Computed values

Compound, Space group, System, Theory, Remark, Result, experiment
orthorhombic Fe2BC, #38, -, WC, -, formation energy from the elements 0.0 eV/atom, -
trigonal MgZn3Se3Te, #156, -, MN15-L, -, calculated band gap 1.3 eV, -
chalcopyrite CuGaS2, I-42d, -1% uniaxial strain along [110], r2SCAN, -, energy relative to the unstrained structure 0.629 meV per atom; applied uniaxial stress (σ > 0 for tension) -1.086 GPa, -
rhombohedral BaSrAsBr, #160, -, r2SCAN, -, maximum phonon frequency at Γ (simulation cell) 154.8 cm⁻¹, -
orthorhombic SrYAgSSe2, #63, -, r2SCAN, -, directional harmonic mean hole mass ⟨1/mh*⟩⁻¹ 0.526 m₀, -
tetragonal PtNiCuAl3, #99, -, r2SCAN, -, lowest optical-branch frequency at the BZ center (negative for an imaginary mode) 90.29 cm⁻¹, -
tetragonal Cs3ReO4, #121, -, PBEsol, without LO-TO splitting, ω_max(Γ) 839 cm⁻¹, -
CaRu2GeAs, I4mm, "+1% biaxial strain in the (100) plane, other dimensions held", r2SCAN, without LO-TO splitting, ω_max(Γ) 278 cm⁻¹, -
pyrite-type PtN2, -, -1.5% uniaxial strain along [001], r2SCAN, -, density ρ 13.38 g/cm3; ⟨dNN⟩ 1.630 Å; shortest bond length from N to its first coordination sphere 1.416 Å; distance from N to its farthest first-shell neighbor 1.416 Å; ⟨ε⊥⟩ 0.180 %, -
tetragonal SrYSi4, #119, -, RPA@r2SCAN, -, formation energy from the elements -0.4 eV/atom, -
trigonal Cu2In3, #164, -, PBEsol, -, atomic volume 19 A^3/atom, -
rhombohedral Sc2Rh3In2, #166, -, HSE06, -, calculated band gap 0.0 eV, -
orthorhombic Ca2Rh2Mg, #71, -, PBEsol, -, Debye temperature from elastic constants 296.1 K, -
tetragonal AgCu2Al, #123, -, r2SCAN, -, B0 134 GPa, -
monoclinic MgHg2S3, #9, +3.6% uniaxial strain along [010], B3PW91, -, calculated lowest direct bandgap 1.807 eV, -
tetragonal RuNiCu, #99, on the lattice of CoNiCu, BEEF-vdW, -, density of states within about 0.2 eV of the Fermi energy 1.164 states/eV per atom, -
trigonal Hf2SnS2Se4, #156, "+3% biaxial strain in the (0001) plane, other dimensions held", rVV10, -, energy relative to the unstrained structure 18.68 meV per atom; average in-plane stress (tensile positive) 3.718 GPa, -
rhombohedral NaLuSb2O6, #146, -, PBEsol, doubtful: two programs disagree under PBEsol, atomic volume 14 A^3/atom, -
Rh2IrAl3, P4/mmm, -, HSE06, -, calculated band gap 0.0 eV, -
monoclinic TlNbOBr4, #5, -, rev-vdW-DF2, -, atomic volume 28 A^3/atom, -
triclinic Ca4Al3GaAs4O4, #1, -, MACE-MPA-0 (machine-learned potential), -, B0 64 GPa, -
tetragonal AgCuIn2Se4, #82, +4.5% shear strain between [001] and [100], optPBE-vdW, -, calculated band gap 0.0 eV, "AgCuIn2Se4 (alloy, I-42d): band gap = 1.09 eV (film, 300 K, optical transmission)"
orthorhombic SrYAgSe3, #63, -, HSE06, -, calculated lowest direct bandgap 2.423 eV, -
tetragonal CaMg2Ag4, #139, -, PBEsol, -, lowest optical-branch frequency at the BZ center (negative for an imaginary mode) 62.31 cm⁻¹; basal-plane resistivity due to electron-phonon scattering at room temperature 7.718 micro-ohm cm; c-axis resistivity due to electron-phonon scattering at room temperature 8.060 micro-ohm cm; EPC constant λ 0.241; electron mean free path λ (300 K) 17.17 nm, -
Cs4Br2IClF4, Amm2, -, PBEsol+D3, doubtful: it includes the strain energy of another functional's geometry, formation energy from the elements -2.0 eV/atom, -
monoclinic Zr5V, #12, -, r2SCAN, without LO-TO splitting, ω_max(Γ) 208 cm⁻¹, -
orthorhombic CaHg2Cd2S5, #44, -, r2SCAN, -, lowest optical-branch frequency at the BZ center (negative for an imaginary mode) 21.01 cm⁻¹, -
trigonal MoTaSnSe6, #156, -, LDA, -, atomic volume 21 A^3/atom, -
cubic Cs2PoBr6, #225, -, PBEsol, -, "mean electronic dielectric constant ε∞ 4.051; n_avg (long-wavelength limit, mean over directions) 2.013; birefringence (ne − no) 0.000", -
CuO, P42/mmc, -, PET-OMAD-S (machine-learned potential), -, isotropic shear modulus μ (Hill approximation) 17.05 GPa; Hill Young's modulus EH 49.29 GPa; second-order elastic constant C11 198.6 GPa; second-order elastic constant C12 79.10 GPa; second-order elastic constant C13 139.6 GPa; second-order elastic constant C33 338.7 GPa, "CuO (C2/c): shear modulus = 47 GPa (polycrystal, measured elastic data extrapolated to full density), Young's modulus = 125 GPa (polycrystal, measured elastic data extrapolated to full density)"
tetragonal Sc2GeSi2, #127, -, HSEsol, doubtful, density of states within about 0.2 eV of the Fermi energy 0.317 states/eV per atom, -
monoclinic ClI, #14, -, B1WC, -, calculated band gap 2.1 eV, -